Calculated properties

Q: What does DFT (r2SCAN) give for Ba2PdCuP2 (space group Amm2)?
A: The V/N is 23.9 Å^3/atom.

Task: estimate the DFT (r2SCAN) result for MgSe₂ (space group No. 58).
Answer: lowest optical phonon frequency at Γ (imaginary shown as negative) 55.38 1/cm, mean κ_lat (T = 300 K) 7.110 W/m·K and average κL at 300 K (isotopically pure) 7.474 W/m·K

Task: estimate the DFT (PBEsol) result for RbSc₂Cl₇ (space group No. 65) (+3% equibiaxial strain in (001)) (remark: without LO-TO splitting).
Answer: top zone-centre optical mode 274 1/cm

Task: estimate the DFT (PBEsol) result for WMoRu (space group No. 129) (in the unit cell of NbMoRu).
Answer: N(E) within ~0.2 eV of EF 0.760 states/eV per atom, orientationally averaged unscreened plasma frequency 3.978 eV, intraband plasma energy for polarisation parallel to the basal plane 4.482 eV, intraband plasma frequency ωp (E ∥ c) 2.703 eV, ⟨ρλ⟩ (orientational average) 12.02 10⁻¹⁶ Ω m² and basal-plane ρλ 9.266 10⁻¹⁶ Ω m²

Q: What does DFT (r2SCAN) give for CsYIn₂Br₆ (space group No. 146) (in the unit cell of CsLaIn₂Br₆)?
A: The lowest optical phonon frequency at Γ (imaginary shown as negative) is 29.42 1/cm.

Q: What does rev-vdW-DF2 give for BaIn₂Te₂Se₂ (space group No. 5) (remark: doubtful)?
A: The orientationally averaged effective hole mass (harmonic average) is 0.828 m_0.

Task: estimate the DFT (r2SCAN) result for HfMoGe (space group Pnma) (+0.5% biaxial strain in the (010) plane).
Answer: N(E) within ~0.4 eV of EF 0.422 states/eV per atom, E_strain 0.722 meV atom⁻¹ and half-trace of the in-plane stress tensor (compression negative) 1.341 GPa

Task: estimate the DFT (LDA) result for SrMgS2O8 (space group P-3m1) (on the lattice of CaMgS2O8).
Answer: theoretical VBM–CBM gap 6.01 eV

Q: What does DFT (LDA) give for ZrNi₂As₂ (space group No. 164)?
A: The formation enthalpy is -0.70 eV atom⁻¹.

Q: What does DFT (r2SCAN) give for Sc₂O (space group No. 164)?
A: The formation enthalpy is -2.11 eV atom⁻¹.

Task: estimate the DFT (r2SCAN) result for HfTaMo₄ (space group No. 65).
Answer: V/N 16.7 Å^3/atom

In experiments on unstrained SrO (Fm-3m), the highest zone-centre phonon is 224.2 cm⁻¹ (TO mode).
Task: estimate the DFT (r2SCAN) result for rock-salt strontium oxide (space group No. 225) (-1.6% [111] uniaxial strain) (remark: without LO-TO splitting).
Answer: top zone-centre optical mode 219 1/cm